CrMoN2 (P-3m1), +1.2% biaxial strain in the (0001) plane by r²SCAN (remark: doubtful) -> electronic DOS in a window of about ±0.2 eV centered on the Fermi energy 0.684 states/eV per atom, average Fermi velocity 4.249 10⁵ m/s
cubic BaSnO3 (Pm-3m), +1% biaxial strain in the (111) plane by GGA-PBEsol -> cell volume per atom 14.2 Å3/atom [experimental value: unstrained BaSnO3 (Pm-3m): volume 13.87 Å³/atom (diffraction)]
TiGeO4 (P21/c), -1.5% uniaxial strain along [100] by GGA-PBEsol (remark: doubtful) -> ε(0) 159.5
SbB2N3 (Fmm2) by vdW-DF-cx -> electronic DOS in a window of about ±0.2 eV centered on the Fermi energy 0.080 states/eV per atom